Calculated properties

formula; symmetry; case; theory; work function [eV]; observed
TiFe; Pm-3m; (111) surface, no spin; r²SCAN; 3.7; -
ScGe2; Cmcm; (010) surface; r²SCAN; 4.9; -
Zr2YN2(105); Immm; -; r²SCAN; 2.8; -
Al2Hf3(102); P4_2/mnm; -; r²SCAN; 3.9; -
diplatinum silicide (Pt2Si); I4/mmm; (112) face; r²SCAN; 5.2; Pt2Si (I4/mmm): work function 5.17 eV (photoemission in ultrahigh vacuum)
W3Nb5(104); P4/mmm; -; r²SCAN; 4.7; -
Bi4Ti4Hf(120); I4/m; -; GGA-PBEsol; 4.1; -
GaDy4S2(011); Cmcm; -; r²SCAN; 2.7; -
AlFe3Y2(10-11); R-3m; -; r²SCAN; 2.5; -
Mo4W3(114); I4/mmm; -; r²SCAN; 4.1; -
Hf6C5(10-1); C2/m; -; r²SCAN; 3.5; -
ordered Cu2Te2.5S0.5(100); Pmmn; -; r²SCAN; 5.1; -